Simulation summary

We ran HSE12s+SOC on Al2B4N3As3 (Amm2) and found that its computed band gap is 0.95 eV.
When ε-bismuth oxide (Pccn) (+1% [100] uniaxial strain) is calculated with r2SCAN, the computed band gap is 2.66 eV. In the lab, Bi2O3 (phase not stated) shows a band gap of 2.8 eV (n-type).
We ran HSE06 on Nb4Mn (I4/m) (on the lattice of V4Mn) and found that its computed band gap is 0.00 eV.
When Mg2HgZnSeTe3 (Amm2) is calculated with PBEsol, the computed band gap is 0.65 eV.
We ran PBEsol on RhIrFe₂Zr₄ (P4/mmm) and found that its computed band gap is 0.00 eV.
When HgCd₃S₄ (Amm2) (-1.5% isotropic strain within the (010) plane) is calculated with LDA, the computed band gap is 0.92 eV.
We ran M08-SO on palmierite-type Nb₂Ba₃O₈ (pressure: 4.5 GPa) and found that its computed band gap is 8.33 eV.
When Ge₄SeTe₃ (Pmc2₁) is calculated with HSE03, the computed band gap is 0.59 eV.
When Cr₂Lu₂C₃ (C2/m) (+1.6% isotropic strain within the (100) plane) is calculated with PBEsol, the computed band gap is 0.00 eV.
When full-Heusler GaMnCo₂ (+1.2% isotropic strain within the (001) plane) is calculated with WC, the computed band gap is 0.00 eV. Experimentally, unstrained GaMnCo2 (L2_1 full Heusler, Fm-3m) has a band gap of 0 eV (metallic, no gap).
We ran HSE06 on Y₄Sb₃Bi (Fmmm) and found that its computed band gap is 0.00 eV.
When C₃H₅AuClN (P2₁/m) (pressure: 0.5 GPa) is calculated with GW (G0W0 from HSE06), the computed band gap is 5.80 eV.
We ran HSEsol on Bi₃SbSeTe₅ (Pm) (-0.5% isotropic strain within the (001) plane) and found that its computed band gap is 0.55 eV.
We ran rVV10 on MoTi₃C₄ (I4/mmm) and found that its computed band gap is 0.00 eV.
When GaFeLu₂C (P4/mmm) is calculated with HSE06, the computed band gap is 0.00 eV.
We ran GW (G0W0 from r2SCAN) on BiCsS₂ (R3m) and found that its computed band gap is 2.07 eV. When BiCsS2 (γ) is measured, the band gap is 1.1 eV.
When Mo₂WS₂Se₄ (Cm) is calculated with HSE06+D3, the computed band gap is 1.56 eV.
We ran HSE06 on rocksalt cadmium selenide (+3.6% shear, axes [110] and [001]) (remark: doubtful) and found that its computed band gap is 0.31 eV. Experiment gives unstrained CdSe (phase not stated) a band gap of 1.7 eV (bulk macrocrystals).
When a 2D sheet of ReWSeS₃ (uniaxial strain ε_xx = +1%, x ∥ shortest lattice vector) is calculated with r2SCAN, the computed band gap is 0.00 eV.
We ran HSEsol on C₁₄H₁₄N₄O₄ (P1̄) (pressure: 1 GPa) and found that its computed band gap is 3.07 eV.
We ran M05-2X on In₄Sb₂Se₉ (Cm) and found that its computed band gap is 2.45 eV.
We ran AK13 on MgAsP (C222) (+1.5% shear, axes [001] and [010]) and found that its computed band gap is 2.03 eV.
We ran HISS on AuW₃ (Pm3̄n) (+1.6% [111] uniaxial strain) and found that its computed band gap is 0.00 eV.
We ran r2SCAN on W₂NbTa (Pmmm) (biaxially strained by +3% in the (001) plane, cell otherwise fixed) and found that its computed band gap is 0.00 eV.
We ran HSE06+D3(BJ) on C₁₄H₂₀CuF₁₂N₂O₂ (P2/c) (pressure: 1.5 GPa) and found that its computed band gap is 3.76 eV.
We ran HSE06 on Cd3Zn8 (C2/m) (on the lattice of Au3Zn8) and found that its computed band gap is 0.00 eV.
We ran HISS on Ni₂AgIO₆ (R3) (remark: not the ground state) and found that its computed band gap is 3.29 eV.
We ran SCAN0 on Co₄P₄Se₃S (R3) and found that its computed band gap is 2.81 eV.
We ran r2SCAN on Ta₂Ag₂Se₅S (Cm) (-1% [010] uniaxial strain) and found that its computed band gap is 0.00 eV.
When TlLa₂NaSe₃S (C2/m) (ordered C2/m structure with 50% unlike-atom pairs) is calculated with HSE06, the computed band gap is 2.06 eV.
When a 2D sheet of ReWS₄ is calculated with WC, the computed band gap is 0.00 eV.
When GaAl2N2As (P3m1) (+1.5% biaxial strain in the (10-10) plane, other dimensions held) is calculated with HSE06, the computed band gap is 0.00 eV.